{"formula": "Ti2S4Br3Cl", "sg": "P1", "xc": "HSE06+D3(BJ)", "average volume per atom [Å³ per atom]": 22.2}
{"formula": "SrCaIr₂Si₂", "sg": "P4mm, #99", "xc": "GGA-PBEsol", "average volume per atom [Å³ per atom]": 21.0}
{"formula": "Hf₃S₃Se₂Te", "sg": "P3m1, #156", "xc": "optPBE-vdW", "average volume per atom [Å³ per atom]": 25.6}
{"formula": "A15 Nb₃Sn", "sg": "Pm3̄n, #223", "xc": "GGA-PBEsol", "average volume per atom [Å³ per atom]": 18.1, "measured": "volume 18.42 Å³/atom (diffraction)"}
{"formula": "S", "sg": "P3₂21, #154", "case": "uniaxial strain ∥ [0001]: +0.75%", "xc": "LDA", "remark": "doubtful: it relaxed to a cell whose proportions differ from the given one's by over 8%", "average volume per atom [Å³ per atom]": 21.4, "measured": "unstrained S (Fddd): volume 25.78 Å³/atom (diffraction)"}
{"formula": "SrPdAg₄", "sg": "F4̄3m, #216", "xc": "BLYP", "average volume per atom [Å³ per atom]": 22.4}
{"formula": "Ti₃ZnN", "sg": "P6₃/mmc, #194", "xc": "r2SCAN+D3(BJ)-ATM", "average volume per atom [Å³ per atom]": 13.5}
{"formula": "SbSeO", "sg": "I4/mmm, #139", "xc": "HSE", "average volume per atom [Å³ per atom]": 19.0}
{"formula": "CuAu-ordered CuInS₂", "sg": "P4̄m2, #115", "case": "(001) biaxial strain, ε = -1%", "xc": "PET-MAD-S 1.6+D3(BJ) (machine-learned potential)", "average volume per atom [Å³ per atom]": 20.7, "measured": "unstrained CuInS2 (I-42d): volume 21.04 Å³/atom (diffraction)"}
{"formula": "Ag₄Zr₂Se₃S₃", "sg": "Cm, #8", "xc": "GGA-PBEsol", "average volume per atom [Å³ per atom]": 21.7}
{"formula": "Li2CaI4", "sg": "Cmmm", "xc": "optB88-vdW", "average volume per atom [Å³ per atom]": 32.6}
{"formula": "BaSiF₆", "sg": "R3̄m, #166", "case": "uniaxial strain ∥ [0001]: +3%", "xc": "MS0", "average volume per atom [Å³ per atom]": 13.4, "measured": "unstrained BaSiF6 (R-3m): volume 13.08 Å³/atom (diffraction)"}
{"formula": "Sc₂RuCo", "sg": "Fm3̄m, #225", "xc": "GGA-PBEsol", "average volume per atom [Å³ per atom]": 15.2}
{"formula": "WO2Cl2", "sg": "Pmc21", "xc": "SCAN+rVV10", "average volume per atom [Å³ per atom]": 23.3}
{"formula": "TiWGe₂Si₂", "sg": "C2, #5", "xc": "r²SCAN", "average volume per atom [Å³ per atom]": 14.6}
{"formula": "Ni2Co3Pd", "sg": "P-6m2", "case": "-1.5% biaxial strain in the (11-20) plane", "xc": "r2SCAN+rVV10", "average volume per atom [Å³ per atom]": 11.2}
{"formula": "Mo₅Pt₃", "sg": "Cmmm, #65", "xc": "r²SCAN", "average volume per atom [Å³ per atom]": 15.3}
{"formula": "NiPbO3", "sg": "R-3", "xc": "r2SCAN+rVV10", "average volume per atom [Å³ per atom]": 14.2}
{"formula": "Al₂Si₂O₇", "sg": "C2/m, #12", "xc": "HSE", "average volume per atom [Å³ per atom]": 9.7}
{"formula": "HfMoN₂", "sg": "P312, #149", "xc": "HSE", "average volume per atom [Å³ per atom]": 10.8}
{"formula": "In4N3Sb", "sg": "Pm", "xc": "LDA", "average volume per atom [Å³ per atom]": 18.8}
{"formula": "Sr4Au4InAg3", "sg": "P1", "xc": "GGA-PBEsol", "average volume per atom [Å³ per atom]": 24.5}
{"formula": "CdZnSSe", "sg": "R3m, #160", "xc": "r²SCAN", "average volume per atom [Å³ per atom]": 24.0}
{"formula": "WMo3N4", "sg": "P-3m1", "xc": "optB88-vdW", "average volume per atom [Å³ per atom]": 10.2}